GaCuAgBS4 in Pc, (0 1 0) face | r2SCAN+rVV10 | ionization potential (IP): 5.77 eV
In3Nb4O8 in P-6m2 | r2SCAN+rVV10 | E_form: -2.15 eV atom⁻¹
Fe2LiKSi4O12 in C2/m, (0 0 1) face | r2SCAN+U | ionization potential (IP): 3.98 eV
Bi2Se2S in Pnma | DD-r2SCANH with spin-orbit coupling | E_g^dir − E_g (DD-r2SCANH): 0.09 eV
Mn2Gd2O7 in P21 | hybrid DFT (HSE06) | calculated electronic band gap: 2.41 eV
Zn2Ge3As2Te in P-4m2 | r2SCAN+rVV10 | calculated electronic band gap: 0.00 eV
Hf5Pb2N4 in P-6m2 | DFT (r2SCAN) | atomic volume: 16.1 Å³/atom
AlOsSb in Cmce, (3 1 0) face | r2SCAN+rVV10 | surface formation energy: 1.12 J/m^2
double perovskite UMgBa2O6, element: O, face: (1 0 0) | DFT (r2SCAN) | energy to create one oxygen vacancy on a crystal facet: 4.21 eV
V5Ag8Na2Rb3Cs2O20 in I222 | r2SCAN+rVV10 (remark: or more) | electron effective mass in the heaviest direction: 50 m_0 | hole effective mass in the heaviest direction: 50 m_0
ZrFeN2 in R-3m | DFT (r2SCAN) | largest site-resolved magnetic moment: 3.54 μ_B | spontaneous magnetization: 0.00 T | spin polarization ratio at the Fermi energy (absolute value): 0.00 % | energy by which FM order is favored over the best competing order: -36 meV per magnetic atom
GaInHg2 in I-42d | r2SCAN+rVV10 | net spin moment: 0.00 μB/atom
Sr2FeMoO6 (SFMO) in I4/m | DFT (r2SCAN) | atomic volume: 12.2 Å³/atom [observed: Sr2FeMoO6 (I4/mmm): volume = 12.28 Å³/atom (diffraction)]
Ba3NaSiS3 in I-43m | hybrid DFT (HSE06) | calculated electronic band gap: 1.73 eV
AlTeBr7 in Pc | r2SCAN+rVV10 | theoretical density: 3.68 g/cm3 | energy relative to competing phases: -2 meV per atom | cohesive energy (E_coh): 2.61 eV atom⁻¹
Pd2IrO6 in P42/mnm | DFT-PBEsol (remark: the magnetic order is undecided) | largest site-resolved magnetic moment: 0.24 μ_B | spontaneous magnetization: 0.00 T | spin polarization ratio at the Fermi energy (absolute value): 0.00 % | energy by which FM order is favored over the best competing order: -2 meV per magnetic atom